tetragonal Ti2PdCu2 (space group P4/nmm) was studied in r²SCAN, where its enthalpy of formation equals -0.32 eV/atom.
Within r²SCAN+rVV10, NaAsTe2 (space group C2) is found to have an enthalpy of formation of -0.42 eV/atom.
Within r²SCAN, tetragonal Fe4Si (space group I4/m) is found to have a largest atom-resolved magnetic moment of 2.62 μB, a magnetisation μ_0M of 2.01 T, a magnitude of the spin polarization at the Fermi level of 26 % and an energy advantage of parallel spin alignment over the best alternative arrangement of 154 meV per magnetic atom.
Measurements on AlN (P63mc) find a thermal conductivity of 285 W/(m K) (295 K). Within Boltzmann equation in r²SCAN, AlN (temperature: 300) is found to have a direction-averaged lattice contribution to the thermal conductivity at 300 K from Boltzmann transport theory at the r2SCAN level of 330.60 W/(m K), a minimum over directions of the lattice thermal conductivity κ_l at 300 K from r2SCAN Boltzmann transport of 308.54 W/(m K), a lattice thermal conductivity anisotropy ratio κ_max/κ_min at 300 K (BTE, r2SCAN) of 1.11, a mean phonon Γ/ω at 300 K (r2SCAN BTE) of 0.19 % and a proportion of κ_L due to wave-like phonon tunnelling at 300 K (Boltzmann equation, r2SCAN) of 0.03 %.
tetragonal Sr3Ni2Cu4P6 (space group I4/mmm) was studied in r²SCAN, where its density equals 5.33 g cm⁻³, its E_hull (compound itself excluded from the hull) equals 20 meV atom⁻¹, its cohesive energy of the solid equals 4.10 eV/atom and its D(E_F) equals 0.30 per eV per atom.
tetragonal VFe4Co (space group P4/mmm) was studied in r²SCAN, where its bulk elastic modulus equals 166 GPa.
Measurements on CoSbS (Pbca) find a volume of 16.90 Å³/atom (diffraction). paracostibite CoSbS was studied in r²SCAN, where its atomic volume equals 16.8 Å3/atom.
Within r²SCAN, monoclinic Mg2Si2AsP3 (space group C2) is found to have an enthalpy of formation of -0.50 eV/atom.
a tetragonal Rb2HgSnSe4(100) slab (space group I-42m) was studied in r²SCAN, where its surface formation energy equals 0.22 J m-2.
In the lab, Tl2O3 (Ia-3) shows a density of 10 g/cm³ (cubic, 293 K) and a cohesive energy of 3.12 eV per atom (heats of formation). Tl2O3 (space group Ia-3) was studied in r²SCAN, where its density equals 10.18 g cm⁻³, its E_hull (compound itself excluded from the hull) equals -235 meV atom⁻¹ and its cohesive energy of the solid equals 3.32 eV/atom.
Within r²SCAN+U+rVV10, Y2Ga2SnGe2O12 (space group P-1) (no spin) is found to have a bulk elastic modulus of 112 GPa.
Mg2O(SO4) (space group C2/m) was studied in r²SCAN, where its net magnetic moment μ equals 0.00 μB per atom.
cubic Cu3MoSe4 (space group P-43m) was studied in the RPA on a reaction (on r²SCAN's orbitals, with some energies from r²SCAN) (remark: from its rivals), where its average potential for lithium uptake down to 0.05 V in the random phase approximation equals 1.56 V.
Within r²SCAN+rVV10, rhombohedral HgAsP (space group R3m) is found to have a net magnetic moment μ of 0.00 μB per atom.
Within r²SCAN, triclinic GaSiO3 (space group P1) (no spin) is found to have a density of 3.25 g cm⁻³ and a cohesive energy of the solid of 5.61 eV/atom.
Within r²SCAN+U+rVV10, orthorhombic Mn2SiO3(OH)2·H2O (space group Pca21) is found to have a calculated min. direct gap of 2.91 eV.
orthorhombic TiPt3Cu2 (space group Cmmm) was studied in r²SCAN, where its bulk elastic modulus equals 221 GPa.
a tetragonal TaMn2Pt9(111) slab (space group P4/mmm) was studied in r²SCAN, where its surface formation energy equals 2.19 J m-2.
LaIn2Br5 (space group Pnma) was studied in r²SCAN, where its enthalpy of formation equals -1.54 eV/atom.
a monoclinic Pt6Si5(100) slab (space group P21/m) was studied in r²SCAN, where its WF equals 4.60 eV.
rhombohedral ScFeCo2 (space group R-3m) was studied in r²SCAN, where its bulk elastic modulus equals 146 GPa.
Co2Zn11 (space group I-43m) was studied in PBEsol+DMFT at 600 K with a fixed double counting, paramagnetic, where its paramagnetic DMFT band gap equals 0.0 eV, its m*/m_band (DMFT) equals 1.37, its DMFT Sommerfeld coefficient C_el/T per formula unit equals 17.1 mJ/(mol K²), its largest equal-time local moment ⟨m_z²⟩^(1/2) from dynamical mean-field theory (DMFT) equals 1.28 μB and its maximum single-axis long-lived local moment of the paramagnetic phase from DMFT equals 0.25 μB.
orthorhombic TlFeO3 (space group Pnma) was studied in PBEsol+DMFT at 600 K, paramagnetic, where its largest equal-time local moment ⟨m_z²⟩^(1/2) from dynamical mean-field theory (DMFT) equals 4.71 μB, its maximum single-axis long-lived local moment of the paramagnetic phase from DMFT equals 4.67 μB and its DMFT band gap in the paramagnetic phase equals 0.0 eV.
Within r²SCAN+rVV10, GaAlSb2 (space group R3m) is found to have a G of 33 GPa and a Young's modulus E of 84 GPa.
Within r²SCAN+U+rVV10, monoclinic CaCo4(TeO3)4Cl2 (space group C2/c) is found to have a bulk elastic modulus of 43 GPa.
a rhombohedral In2O3(01-12) slab was studied in r²SCAN, where its surface formation energy equals 1.32 J m-2.
Within r²SCAN+U+rVV10, trigonal CoAs2O6 (space group P-31m) is found to have a density of 5.72 g cm⁻³ and an E_hull (compound itself excluded from the hull) of -82 meV atom⁻¹.
Within r²SCAN, Li4Sr3Ge2N6 (space group C2/m) is found to have a calculated band-gap energy of 2.71 eV.
pyrochlore Ca2Ta2O7 was studied in r²SCAN, where its density equals 6.48 g cm⁻³, its E_hull (compound itself excluded from the hull) equals 15 meV atom⁻¹ and its cohesive energy of the solid equals 6.95 eV/atom.
Within r²SCAN, a wurtzite BeO(11-20) slab is found to have a surface formation energy of 1.62 J m-2.
Within GGA-PBEsol, a monoclinic HfZrC(31-1) slab (space group C2/m) is found to have a surface formation energy of 1.99 J m-2.
Within r²SCAN+U, tetragonal Ba3Mn2O7 (space group I4/mmm) is found to have an atomic volume of 13.5 Å3/atom.